Computed values

Crystal	Space group	System	Functional	Remark	Result	measured
monoclinic Al8 As4 Ga1 In1 P6	Pm, No. 6	-	GW (G₀W₀@PBEsol)	-	computed E_gap 1.9 eV	-
trigonal Pt4 S4 Se6 Ti1	P3m1, No. 156	+6.75% shear strain between [1-100] and [0001]	r2SCAN+D3(BJ)	-	mean nearest-neighbor separation 2.462 Å; shortest bond length from S to its first coordination sphere 2.401 Å; longest S–X distance (X = first-shell neighbor) 2.446 Å	-
rhombohedral Bi2 Ge1 Se2 Te2	R-3m, No. 166	-	PET-OMAD-S (machine-learned potential)	doubtful: it relaxed to a cell whose proportions differ from the given one's by over 8%; without LO-TO splitting	highest-frequency Γ mode without LO–TO splitting 168 1/cm	-
orthorhombic Al4 Cu2 Ni1 Rh1	Immm, No. 71	-	SevenNet-l3i5 (machine-learned potential)	-	VRH shear modulus G 26.25 GPa; modulus of elasticity (Hill average) 74.10 GPa; max. Γ phonon freq. (computed cell) 356.9 1/cm; energy difference ΔE with respect to the Amm2 ordered configuration -0.394 meV/atom; polycrystalline Poisson's ratio ν (Hill average) 0.411; longitudinal sound velocity v_l (polycrystalline) 5.258 km s⁻¹	-
monoclinic C6HBr2N3O6	C2, No. 5	-	HSE06+D3(BJ)	-	computed smallest direct gap 3.760 eV	-
tetragonal Ge1 Pt1 Si1 Ti2	I4/m, No. 87	-	GGA-PBEsol	-	K_0 173 GPa	-
triclinic Bi1 P1 S4 Te2	P1, No. 1	at 2 GPa	PET-MAD-S 1.6 (machine-learned potential)	-	cell volume per atom 26 Å3/atom	-
hexagonal Cs1 Er1 S2	P63/mmc, No. 194	-	HISS	not the ground state	maximum atom-resolved spin moment 2.830 μB	-
Sc4RuCo3	P4/mmm	-	PBEsol+DMFT	-	maximum dynamically screened moment of a d shell in the paramagnetic state 0.160 μB; max. d-shell μ_inst 1.419 μB; quasiparticle mass enhancement 1.291	-
tetragonal Cu1 Na5 O2 Te1	P4/mmm, No. 123	-	r²SCAN	doubtful: the cell may not be fully relaxed	conduction-band effective mass 0.63 m₀	-
orthorhombic Ba1 O3 Pd2	Cmmm, No. 65	-	GGA-PBEsol	-	ρ 6.984 g/cm³; mean nearest-neighbor separation 2.132 Å; unit cell dimension a 4.015 Å; b-axis lattice constant 12.47 Å; lattice parameter c 3.781 Å; mean distance d_avg of the 4 nearest atoms from the Pd site 2.014 Å	-
trigonal Ag2 Ba1 Mg1 O8 Ta2	P-3, No. 147	-	SevenNet-0 (machine-learned potential)	-	lowest optical phonon frequency at Γ (imaginary shown as negative) -57.79 1/cm	-
monoclinic Nb2 Ni1 S4 Se2	C2/m, No. 12	+1.2% shear strain between [001] and [010]	rVV10	-	density of electronic states g(E) within roughly 0.2 eV on either side of the Fermi level 0.201 states/eV per atom; strain energy 0.176 meV/atom; τ_shear 0.230 GPa	-
monoclinic F8 Hf1 Sn2	C2/m, No. 12	+1.5% biaxial strain in the (001) plane	GW (G₀W₀@HSE06)	-	computed smallest direct gap 7.072 eV	-
tetragonal Ag1 In3 Sb3	I4mm, No. 107	at 3 GPa	GGA-PBEsol	-	density of electronic states g(E) within roughly 0.2 eV on either side of the Fermi level 0.486 states/eV per atom	-
C4H4N8	P21/c	at 4 GPa	r2SCAN+D3(BJ)	-	lowest optical phonon frequency at Γ (imaginary shown as negative) 47.36 1/cm	-
tetragonal ordered Hf0.75Zr0.25O2	I-42m, No. 121	+2% biaxial strain in the (001) plane	PET-OMAD-S (machine-learned potential)	-	strain energy 14.85 meV/atom; average in-plane normal stress (+ tensile, − compressive) 10.64 GPa	-
orthorhombic O3 Sr1 Zr1	Cmcm, No. 63	at 7.5 GPa	GGA-PBEsol	-	cell volume per atom 13 Å3/atom	O3 Sr1 Zr1 (Pnma) at ambient pressure: volume = 13.79 Å³/atom (diffraction)
orthorhombic Al1 Co3 Ru1 Ti3	C2221, No. 20	-	r²SCAN	-	magnetic moment per atom 0.3 μ_B/atom	-
orthorhombic Ag1 Cu5 Sn2	Pmm2, No. 25	-	HSE12s	-	computed E_gap 0.0 eV	-
monoclinic Bi1 Lu1 O4	P2/c, No. 13	-	SevenNet-l3i5 (machine-learned potential)	doubtful	cell volume per atom 13 Å3/atom	-
tetragonal Mo2 Ta1 Ti1 W2	I4/mmm, No. 139	-	EAM (force field)	-	cell volume per atom 16 Å3/atom	-
rhombohedral Hf1 La2 O6 Pb1	R3, No. 146	-	r2SCANh	-	onset energy of strong light absorption (abs. coeff. 10/μm) 4.300 eV; power reflection coefficient at 589 nm 13.79 %; index of refraction at 589 nm 2.182; Im(ñ) at 589 nm 0.000; index of refraction at 193 nm 2.841; Im(ñ) at 193 nm 0.953	-
Sb3Ga2P2As3	Cm	-	SevenNet-0 (machine-learned potential)	doubtful: it relaxed to a cell whose proportions differ from the given one's by over 8%	cell volume per atom 27 Å3/atom	-